rev-vdW-DF2 gives Bi2OS2 (P4/nmm) a mass density of 7.51 g/cc and a decomposition energy (negative if stable) of -7 meV atom⁻¹.
at 0 K, r2SCAN gives Cd₂S₃Zn (Imm2, orthorhombic) a largest component of the clamped Pockels tensor of 3.31 pm/V, a maximum clamped electro-optic figure of merit n³r/ε (ε along the field) of 4.77 pm/V and a highest clamped EO figure of merit n³r of 43.0 pm/V.
DFT-r2SCAN gives CsCl-type ZnZr a line resistivity at 8 nm linewidth and 300 K (square cross-section, r2SCAN with any spin-orbit coupling correction) of 93.5 μΩ-cm, a Drude scattering time τ at 300 K of 49.4 fs, a phonon contribution to the resistivity at 77 K from Ziman's formula with the r2SCAN functional and any spin-orbit coupling (SOC) correction of 5.11 μΩ-cm, a plasma energy ħω_p (r2SCAN) of 1.87 eV, a r2SCAN phonon-limited temperature coefficient of resistivity α at 300 K with any correction for spin-orbit coupling of 0.353 % per K and a resistivity anisotropy ρ_max/ρ_min (r2SCAN, with any spin-orbit correction) of 1.00.
r2SCAN+rVV10 gives La₂NiSi (Amm2, orthorhombic) an incompressibility of 63 GPa.
DFT-r2SCAN predicts that GeS₂Sc₄ (I4/mmm, tetragonal) has a mass density of 3.65 g/cc, a decomposition energy (negative if stable) of 132 meV atom⁻¹, an atomisation energy per atom of 5.13 eV per atom and a total DOS at the Fermi energy of 0.53 per eV per atom.
DFT-HSE06 gives AsInMg₂N₄ (Pmn2₁, orthorhombic) an enthalpy of formation of -0.40 eV per atom.
DFT-HSE06 predicts that lutetium(III) selenide (Lu₂Se₃) (Fddd, orthorhombic) has a computed VBM–CBM gap of 2.07 eV.
r2SCAN+U predicts that Ba₃Mo₂O₇ (I4/mmm, tetragonal) has a V/N of 15.0 Å3/atom.
r2SCAN+rVV10 gives PaAs2 (P4/nmm) a net spin moment of 0.00 Bohr magnetons per atom.
DFT-r2SCAN predicts that Pd₅Se₂(100) surface (C2/c, monoclinic) has a work function of 5.04 eV.
perturbation theory (r2SCAN) gives ZrCuSiAs-type AsLaOZn (P4/nmm, tetragonal) (temperature: 300, bands: hse06, carriers: electrons, doping: 19) an ε_∞ (AMSET input) of 8.8.
r2SCAN+rVV10 gives BeSe₂Zn(102) surface (I4̄2d, tetragonal) an E_vac − E_VBM of 6.12 eV.
AMSET (on HSE06's bands) predicts that ZnIn2SiN4 (I-42m) has a μ_e in the photodiode of 619.5 cm²/(V s) and a μ_h (photodiode) of 44.5 cm²/(V s).
Boltzmann equation in r2SCAN+rVV10, with S's mass set to 79 predicts that B3 magnesium sulphide (temperature: 300, mass of: S, mass: 79.0) has an average lattice thermal conductivity at 300 K (BTE, r2SCAN) with the atomic mass of one element changed of 36.18 W/m·K, a maximum directional κ_L at 300 K from the r2SCAN phonon Boltzmann transport equation with one element's mass modified of 36.18 W/m·K, a lattice thermal conductivity along the least conductive direction at 300 K (BTE, r2SCAN, one element's atomic mass modified) of 36.18 W/m·K, a ratio of κ_ph along the most conductive direction to that along the least conductive at 300 K with one element assigned a different mass (Boltzmann transport, r²SCAN meta-GGA) of 1.00, an orientationally averaged lattice thermal conductivity κ_l at 300 K with monoisotopic elements and mass substitution on one species (Peierls–Boltzmann equation, r2SCAN) of 38.34 W/m·K and an average frequency-normalised phonon broadening at 300 K from Boltzmann transport in r2SCAN with a modified mass for one element of 0.68 %.
DFT-r2SCAN gives Na5TaO5 (C2/c) a shear modulus of 32 GPa and an elastic modulus of 82 GPa.
DFT-r2SCAN gives AlB₄BiGa₂O₁₂ (C2, monoclinic) a shear modulus of 78 GPa and an elastic modulus of 207 GPa.
DFT-r2SCAN predicts that CrMgO₇P₂ (C2, monoclinic) has an energy separation from the first inflection point to the first maximum of 2.1 eV.
r2SCAN+rVV10 predicts that diindium triselenide (In₂Se₃) (Cc, monoclinic) has a shear modulus of 15 GPa and an elastic modulus of 38 GPa.
G₀W₀@r2SCAN (with r2SCAN's spin-orbit coupling added) gives Ba₂GeP₂ (P2₁/c, monoclinic) a computed smallest direct gap from G0W0 with spin-orbit coupling of 1.31 eV and a computed difference between the direct and fundamental band gaps (G0W0+SOC) of 0.24 eV.
DFT-r2SCAN predicts that Ca₂Ir₃O₈ (R3̄m, rhombohedral) (remark: the magnetic order is undecided) has a maximum local moment m_max of 0.14 Bohr magnetons, a saturation magnetization of 0.07 T and a spin polarization ratio at the Fermi energy (absolute value) of 71 %.
r2SCAN+U gives CrF₅Mn (C2/c, monoclinic) (remark: the magnetic order is undecided) a maximum local moment m_max of 4.18 Bohr magnetons, a saturation magnetization of 1.03 T and a lowest energy among non-FM spin configurations, referenced to FM of 0.0 meV per magnetic atom.
QSGW with the vertex gives Cs2NaBiCl6 (Fm-3m) a vertex-corrected QSGW band gap of 6.38 eV and an E_g^dir (QSGW + vertex) of 6.60 eV. When Cs2NaBiCl6 (Fm-3m) is measured, the optical gap is 3.1 eV (powder, diffuse reflectance).
r2SCAN+rVV10 predicts that CuGaTe₄Zn₂ (I4̄2m, tetragonal) has an enthalpy of formation of -0.42 eV per atom.
DFT-r2SCAN predicts that CdCu₂GeS₂Te₂(230) surface (Pmn2₁, orthorhombic) (remark: perhaps lowered by a distortion) has a surface formation energy of 0.27 J/m2.
DFT-r2SCAN predicts that Ag₂GeTe₄Zn (I4̄, tetragonal) has an EPC constant λ at a p-type doping level of 0.1 holes/atom (r2SCAN) of 0.38, a r2SCAN ω_ln for hole doping of 0.1 per atom of 6.8 meV, a superconducting T_c from an anisotropic r2SCAN calculation at a hole concentration of 0.1 per atom of 0.2 K and a r2SCAN-calculated critical temperature for superconductivity at a hole doping level of 0.1 per atom of 0.2 K.
r2SCAN+rVV10 predicts that CdHg₂MgTe₄ (I4̄2m, tetragonal) has a κ_ph,a (300 K, r2SCAN BTE) of 0.74 W/m·K, a lattice thermal conductivity along the b axis at 300 K (BTE, r2SCAN) of 0.74 W/m·K, a lattice contribution to the c-axis thermal conductivity at 300 K from Boltzmann transport theory at the r2SCAN level of 0.52 W/m·K, a phonon MFP at 50% of cumulative κ_L at 300 K from the Boltzmann transport equation with r2SCAN of 9.4 nm, an average LTC at 300 K excluding isotope scattering, from r2SCAN Boltzmann transport calculations of 0.67 W/m·K and a r2SCAN BTE 4ph share of heat-carrying phonon scattering at T = 300 K of 38.3 %.
DFT-r2SCAN gives CoTc₈(211) surface (I4/mmm, tetragonal) a work function of 4.40 eV.
DFT-HSE06 predicts that AsCd₂I (I4̄2d, tetragonal) has a computed smallest direct gap of 1.49 eV.
DFT-HSE06 predicts that In₇Te₁₀ (R32, rhombohedral) has a computed VBM–CBM gap of 1.77 eV.
r2SCAN+rVV10 gives As₃SbTe₆ (P2₁/m, monoclinic) an enthalpy of formation of -0.01 eV per atom.
DFT-HSE06 gives CuGaHg₂S₄ (I4̄2m, tetragonal) a computed smallest direct gap of 1.03 eV.
DFT-HSE06 gives Au₂Sc₇Te₂ (Imm2, orthorhombic) a mass density of 6.31 g/cc and a decomposition energy (negative if stable) of 33 meV atom⁻¹.